Compound, Symmetry, System, Theory, Remark, Cell volume per atom [Å³/atom], experiment
As2 Hg2 Sr1, R-3m, -, optB88-vdW, -, 28.4, -
O4 Sc1 Y1, Cm, pressure: 9 GPa, r2SCAN+D3(BJ)-ATM, -, 11.1, -
Cd1 F6 Pb1, R-3, (0001) plane strained biaxially by +3%, LDA, -, 14.3, -
Ba1 Cd1 S2, R-3m, -, PBEsol, -, 37.6, Ba1 Cd1 S2 (Pnma): volume 26.38 Å³/atom (diffraction)
Ba1 Mg1 Se2, P63/mmc, -, SG4, -, 26.5, -
Cd1 Mg1 Se2, P-4m2, (001) plane strained biaxially by -2.4%, TM, -, 26.8, -
Ge6 S2 Se3 Te1, P2/m, -, MACE-MPA-0 (machine-learned potential), -, 22.5, -
RbCsMgBrCl3, I4mm, +3% biaxial strain in the (001) plane, r2SCAN, -, 32.8, -
SrCu2O2, I41/amd, -1.6% uniaxial strain along [110], rigid-ion Morse (force field), doubtful: it relaxed to a cell whose proportions differ from the given one's by over 8%, 13.6, -
Hf2PtS5Se, P3m1, -, PET-MAD-S 1.6+D3(BJ) (machine-learned potential), -, 21.4, -
Ag1 In2 La1, R3m, -, r2SCAN+SOC, -, 25.1, -
Ag1 Au1 La1 Pt1, R3m, -, revTPSS, -, 21.7, -